First-principles data

r2SCAN+rVV10 predicts that Cs₃AlBi₂ in Pbca has a computed least direct gap of 0.86 eV. r2SCAN+rVV10 predicts that the (111) surface of LaY2C4 in C2/m has a surface energy of 1.08 J/m2. phonons alone in r2SCAN, at 300 K predicts that Pd9In7Se4 in R-3m (spin-orbit: if heavy) has a phonon-limited resistivity at 300 K in r2SCAN, with any correction for spin-orbit coupling of 103.34 μΩ cm and a mean free path of electrons at 300 K in r2SCAN, with any correction for spin-orbit coupling of 3.9 nm. DFT-r2SCAN gives the (213̄0) face of BePo in P6₃mc a surface energy of 0.31 J/m2. r2SCAN, for the best-conducting or the mean polarisation predicts that Ca₃Pd in Pnma (remark: above a zero of ε1 at 5.30 eV that is too damped to count) has an energy of the lowest plasmon for the best-conducting or the mean polarisation of 8.96 eV. DFT-r2SCAN gives Ga₂Ge₂As in I4₁/amd a density of 5.20 g/cm³, an energy above competing phases of 52 meV/atom, a cohesive energy of 3.39 eV/atom and a states at Fermi level of 0.35 per eV per atom. DFT-r2SCAN gives delafossite AgCrO₂ a strongest infrared line of 484 cm⁻¹, a strength of the strongest infrared line of 1666 km/mol per formula unit, a strength per volume of all the infrared lines of 46.96 km/mol per Å³, a share of the strongest infrared line in the strength of all of 75 % and a highest vibration at Γ, without the longitudinal shift of 632 cm⁻¹. DFT-r2SCAN gives the (011̄5) face of AgSe in R3̄m a work function of 5.32 eV. Meep, on r2SCAN with the gap of HSE06 predicts that half-Heusler HfCoBi has a wire-grid extinction ratio at 365 nm of 52.1 dB and a wire-grid transmittance at 365 nm of 56 %. DFT-r2SCAN predicts that CuSe in F4̄3m has a volume of 20.1 Å³/atom. In experiments on CuSe (P63/mmc), the volume is 19.31 Å³/atom (diffraction). r2SCAN+rVV10 gives Li4ZnP2 in R3m a volume of 14.0 Å³/atom. r2SCAN+rVV10 predicts that Lu₂ZnS₄ in Fd3̄m has a volume of 22.1 Å³/atom. DFT-r2SCAN predicts that Co₇Pt₆ in R3̄m has a formation energy of -0.10 eV/atom. DFT-r2SCAN predicts that MgW₆O₁₂ in R3 (temperature: 300) has a lattice thermal conductivity in its best direction at 300 K by the Boltzmann equation in r2SCAN of 15.21 W/(m K), a mean lattice thermal conductivity with one isotope of each element at 300 K by the Boltzmann equation in r2SCAN of 10.75 W/(m K), a share of the heat-carrying phonons' scattering that is by four-phonon collisions at 300 K by the Boltzmann equation in r2SCAN of 2.0 %, a free path beyond which half of the heat is carried at 300 K by the Boltzmann equation in r2SCAN of 185.3 nm, a lattice thermal conductivity along a at 300 K by the Boltzmann equation in r2SCAN of 8.46 W/(m K) and a lattice thermal conductivity along b at 300 K by the Boltzmann equation in r2SCAN of 8.46 W/(m K). r2SCAN+rVV10 gives V₂O₅ in P4 a formation energy of -2.49 eV/atom. Experiment gives V2O5 (Pmmn) a formation enthalpy of -373 kcal/mol (298 K). DFT-r2SCAN predicts that Bi₃Se₄ in R3̄m has a width of the hyperbolic range of photon energy of 0.00 eV, a chroma C* of 6, a lightness L* of 80, a redness a* of -2, a yellowness b* of -6 and a least plasma energy over polarisations of 2.25 eV. DFT-r2SCAN predicts that Sn23O44 in C2/m has a formation energy of -1.83 eV/atom. DFT-r2SCAN predicts that the (001) face of ZrAg₂ in I4/mmm has a work function of 4.49 eV. DFT-r2SCAN predicts that the (0001) face of Li₂BeNb₄O₈ in R3̄m has a surface energy of 1.01 J/m2. Boltzmann equation in r2SCAN+rVV10 predicts that InAl4As5 in I-4m2 (temperature: 300) has a mean lattice thermal conductivity in r2SCAN with dispersion forces at 300 K of 26.2 W/(m K), a lattice thermal conductivity in its worst direction at 300 K by the Boltzmann equation in r2SCAN of 14.22 W/(m K), a ratio of the best direction's lattice thermal conductivity to the worst's at 300 K by the Boltzmann equation in r2SCAN of 2.27, a mean width of the phonons, as a share of their frequency, at 300 K by the Boltzmann equation in r2SCAN of 0.37 % and a share of the lattice thermal conductivity that is tunnelling between modes at 300 K by the Boltzmann equation in r2SCAN of 0.31 %. DFT-r2SCAN gives the (201̄) face of Bi₂GaO₅ in C2/c a surface energy of 0.56 J/m2. DFT-r2SCAN predicts that the (211) face of keatite SiO₂ (remark: may be polar) has a surface energy of 2.04 J/m2. In the lab, SiO2 (amorphous, fused silica) shows a mean surface energy of 0.3 J/m² (approximate, solid-vapour). r2SCAN with independent particles and HSE06's gap, at 589 nm gives LaInW₂O₈ in I4̄ a birefringence at 589 nm, if that lies below the direct gap of 0.109 and a refractive index at 589 nm, if that lies below the direct gap of 2.32. r2SCAN, quasi-harmonic to first order predicts that B₁₂O₁₅N₂ in R32 has a mean Grüneisen parameter at 300 K by r2SCAN of 0.27 and a thermal pressure coefficient at 300 K by r2SCAN of 0.39 MPa/K.